HSE06@PBE predicts that Li3PS4 (space group I-42m, No. 121) (ε_biax = -0.75% in the (110) plane) has a calculated minimum direct band gap of 3.906 eV.
r2SCAN meta-GGA gives Al6S7 (space group P2_1/m, No. 11) a calculated minimum direct band gap of 0.292 eV.
DFT (PBEsol) gives a 2D form of W2HfS3Se3 a calculated minimum direct band gap of 0.510 eV.
PBE0 predicts that MoSSe (space group P-6m2) (-2% biaxial strain in the (0001) plane) has a calculated minimum direct band gap of 2.285 eV.
r2SCAN meta-GGA predicts that Pb2HfTiO6 (space group P4mm, No. 99) has a calculated minimum direct band gap of 2.337 eV.
GW (G₀W₀@PBE) gives Mg2C (space group Fm-3m) a calculated minimum direct band gap of 2.058 eV.
HSE06@PBE predicts that Li16TaNbP8O (space group R3, No. 146) has a calculated minimum direct band gap of 2.604 eV.
As measured, unstrained CsSnCl1.5Br1.5 (alloy, Pm-3m) has a band gap of 2.26 eV (diffuse reflectance). HSE06@PBE predicts that Cs2Sn2Cl3Br3 (space group P4mm, No. 99) (ε_biax = +1.6% in the (110) plane) has a calculated minimum direct band gap of 1.324 eV.
Experiment gives MgGeP2 (sphalerite, F-43m) a band gap of 2.0 eV. DFT (PBE) gives MgGeP2 (space group I-42d, No. 122) a calculated minimum direct band gap of 1.426 eV.
In experiments on unstrained SiO2 (P42/mnm), the optical gap is 8.75 eV (single crystal, 290 K, optical absorption threshold). HSE06@PBE gives low quartz (SiO2) (ε_biax = +2% in the (0001) plane) a calculated minimum direct band gap of 7.877 eV.
HSE06@PBE gives GeSi2N4 (space group P21/m) (-1% biaxial strain in the (010) plane) a calculated minimum direct band gap of 5.568 eV.
Experimentally, BN (hexagonal layered, P63/mmc) has a smallest direct gap of 6.36 eV (film, 300 K, photocurrent excitation spectroscopy). GW (G₀W₀@PBE) predicts that w-BN (+1.5% uniaxial deformation along [0001]) has a calculated minimum direct band gap of 10.05 eV.